Simulation summary

Task: estimate the DFT (PBEsol) result for ScY3Mg2 [P4/mmm, tetragonal] (+3% [100] uniaxial strain).
Answer: average volume per atom 27.0 Å^3/atom

Q: What does HSE06 hybrid DFT give for ZnHg2MgTe4 [P-4m2, tetragonal]?
A: The average volume per atom is 33.3 Å^3/atom.

Task: estimate the r2SCAN meta-GGA result for Ca2CN2O [R-3m, rhombohedral].
Answer: average volume per atom 14.1 Å^3/atom

Task: estimate the DFT-LDA result for SnMgCa [Pnma, orthorhombic].
Answer: average volume per atom 25.2 Å^3/atom
In experiments on it, the volume is 26.68 Å³/atom (diffraction).

Q: What does HSEsol give for alpha-Cr2Ti (ε_biax = -3% in the (001) plane)?
A: The average volume per atom is 12.3 Å^3/atom.
As measured, unstrained Cr2Ti (P63/mmc) has a volume of 14.05 Å³/atom (diffraction).

Q: What does DFT (PBEsol) give for MgTlInSnS4 [I222]?
A: The average volume per atom is 24.0 Å^3/atom.

Task: estimate the WC result for BaPdGa [P-6m2].
Answer: average volume per atom 26.3 Å^3/atom

Task: estimate the r2SCAN+D3(BJ) result for BeO [P42/mnm] (+1.5% uniaxial strain along [100]).
Answer: average volume per atom 7.1 Å^3/atom
Measurements on unstrained BeO (P42/mnm) find a volume of 6.97 Å³/atom (diffraction).

Q: What does r2SCAN meta-GGA give for Cd3STe2 [Imm2, orthorhombic] (ε_biax = -3% in the (001) plane)?
A: The average volume per atom is 31.0 Å^3/atom.

Q: What does PET-OMat-S (machine-learned potential) give for HfV2Si6 [C222]?
A: The average volume per atom is 14.0 Å^3/atom.

Task: estimate the mBEEF result for Ti5WAu2 [P-4m2].
Answer: average volume per atom 16.0 Å^3/atom

Task: estimate the r2SCAN meta-GGA result for Cu2Ge [P-62m, hexagonal].
Answer: average volume per atom 13.1 Å^3/atom

Q: What does r2SCAN meta-GGA give for AlPt2HfCa [I-4m2, tetragonal]?
A: The average volume per atom is 20.6 Å^3/atom.

Task: estimate the DFT (PBEsol) result for Rb2SnGeSbBi [Cm, monoclinic].
Answer: average volume per atom 36.6 Å^3/atom

Q: What does DFT (PBEsol) give for Nb4AsP3 [C2, monoclinic] (ε_biax = -0.75% in the (001) plane)?
A: The average volume per atom is 15.8 Å^3/atom.

Q: What does MS0 give for HfNb2VN4 [P3m1]?
A: The average volume per atom is 10.3 Å^3/atom.

Q: What does optB88-vdW give for Al2Li2SeS3 [C2, monoclinic]?
A: The average volume per atom is 20.7 Å^3/atom.

Q: What does r2SCAN meta-GGA give for Sn2InAgBa [Imm2, orthorhombic]?
A: The average volume per atom is 28.8 Å^3/atom.

Q: What does LAK give for Ni2Pt2GeSi [P4mm, tetragonal]?
A: The average volume per atom is 13.6 Å^3/atom.

Task: estimate the HSE12+SOC result for ScS (scandium monosulfide) [P-6m2, hexagonal].
Answer: average volume per atom 17.9 Å^3/atom
Experiment gives ScS (Fm-3m) a volume of 17.23 Å³/atom (diffraction).

Task: estimate the HSE06 hybrid DFT result for HgAg2SiSeTe3 [Cm, monoclinic].
Answer: average volume per atom 30.3 Å^3/atom

Task: estimate the vdW-DF2 result for PtTa [Pmma, orthorhombic].
Answer: average volume per atom 17.7 Å^3/atom

Task: estimate the HSEsol result for Al3Ga2InSb6 [P3m1, trigonal] (at 2 GPa).
Answer: average volume per atom 28.4 Å^3/atom

Task: estimate the r2SCAN meta-GGA result for W2AuPd3 [Pmm2].
Answer: average volume per atom 15.2 Å^3/atom

Task: estimate the OFR2 result for TaZn2Al [P4/mmm].
Answer: average volume per atom 14.7 Å^3/atom

Task: estimate the r2SCAN meta-GGA result for AlHf4AsN2 [P-6m2, hexagonal].
Answer: average volume per atom 15.5 Å^3/atom

Task: estimate the r2SCAN meta-GGA result for Ga2Na2S2TeSe [Pm, monoclinic].
Answer: average volume per atom 27.8 Å^3/atom

Q: What does r2SCAN meta-GGA give for cubic cesium potassium antimonide (ε_biax = -1% in the (001) plane)?
A: The average volume per atom is 39.9 Å^3/atom.

Task: estimate the BEEF-vdW result for NbIr5Al4 [P4/mmm].
Answer: average volume per atom 14.2 Å^3/atom

Q: What does r2SCAN meta-GGA give for Zn7S4Se3 [R3m, rhombohedral]?
A: The average volume per atom is 20.9 Å^3/atom.

Q: What does r2SCAN+SOC give for AcK2SbSe4 [P2/m, monoclinic]?
A: The average volume per atom is 32.1 Å^3/atom.

Q: What does r2SCAN+D3(BJ) give for Hg2CdTeSSe [P2_1, monoclinic]?
A: The average volume per atom is 29.4 Å^3/atom.